DFT results

| crystal | space group | system | functional | remark | work function [eV] | measured |
|---|---|---|---|---|---|---|
| MgAl5 | - | (010) film, about 7 Å thick ({110} on the underlying cubic axes), with In for the outermost Al | r²SCAN+SOC | - | 3.84 | - |
| beta-strontium disilicide | No. 141 | (110) face, 10.9-Å-thick slab | r²SCAN+D4 | - | 3.34 | - |
| intermetallic CoPt2Cu | No. 47 | (110) face, 4.3-Å-thick slab | revPBE | - | 5.03 | - |
| Nb3B2 (niobium boride) | No. 127 | (100) face, 9.3-Å-thick slab | PBE | - | 3.90 | Nb3B2 (P4/mbm): work function 3.37 eV (298 K) |
| tin monoxide | - | As dopant on an O site (As_O) in a sheet, 25% As-doped | LDA | doubtful | 3.96 | - |
| Ag | C2/m | (100) surface, 10.3 Å film | PBE+D3(BJ) | - | 4.21 | Ag (Fm-3m): work function 4.62 eV (single crystal, (100) face, contact potential) |
| PtPdSi2 (platinum palladium silicide) | No. 11 | (010) face, 5.3-Å-thick slab | PBE | - | 4.70 | - |
| 2H-niobium diselenide | No. 194 | two-dimensional structure, 1-layer | LDA | - | 5.78 | NbSe2 (P63/mmc): work function 5.9 eV |